Computed values

Within r2SCAN, Li2ZrWN4 in No. 7 is found to have a static relative permittivity of 16.
Hg3TaW2S6 in P-62m was studied in r2SCAN+rVV10, where its shear modulus G equals 19 GPa and its E-modulus equals 51 GPa.
Within HSEsol, Ti2V3O10 in Pmn21 (remark: without LO-TO splitting) is found to have a maximum zone-center phonon frequency (no LO-TO splitting) of 862 cm-1.
Within r2SCAN+rVV10, Au3NbTe4 in No. 215 (temperature: 300) is found to have a lattice thermal conductivity κL in the c direction at 300 K from the phonon BTE with the r2SCAN functional of 2.64 W/(m K).
Within r2SCAN, Tm5AsS5 in No. 12 is found to have a K0 of 84 GPa.
Within r2SCAN with spin-orbit coupling, PtSiS in No. 198 (temperature: 300, doping: 20) is found to have an n-type conductivity mass at 300 K and a doping level of 10²⁰ cm⁻³ of 1.50 m_0, a (S²σ)_max for electron doping (CRTA, τ = 10 fs, T = 300 K) of 32.6 μW/(cm K²), a (S²σ)_max for electron doping along the highest-PF axis (CRTA, τ = 10 fs, T = 300 K) of 32.6 μW/(cm K²), a p-type conductivity mass at 300 K and a doping level of 10²⁰ cm⁻³ of 0.40 m_0, a p-type PF_max (300 K, τ = 10 fs) of 24.2 μW/(cm K²) and a p-type PF_max (best axis, 300 K, τ = 10 fs) of 24.2 μW/(cm K²).
LiCu in No. 166 was studied in r2SCAN, where its mean atomic volume equals 14 Å3/atom.
Within r2SCAN+U, CaYCrTcO6 in No. 4 is found to have a formation energy per atom of -2.9 eV atom⁻¹.
Within phonons alone in r2SCAN, at 300 K, Sc2TiB4N in No. 160 is found to have a r2SCAN electron mean free path at 300 K, including any spin-orbit correction of 13.5 nm and a ρph(300 K) of 15.12 μΩ·cm.
Hg2WO4 in No. 15 was studied in HSEsol, where its formation energy per atom equals -1.4 eV atom⁻¹. Measurements on Hg2WO4 (phase not stated) find a formation enthalpy of -1.42 eV/atom (298 K).
AlHfTe3 in R-3 was studied in r2SCAN, where its formation energy per atom equals -0.7 eV atom⁻¹.
Within HSE06, argutite (GeO2) is found to have a mean atomic volume of 9 Å3/atom. In experiments on it, the volume is 9.22 Å³/atom (diffraction).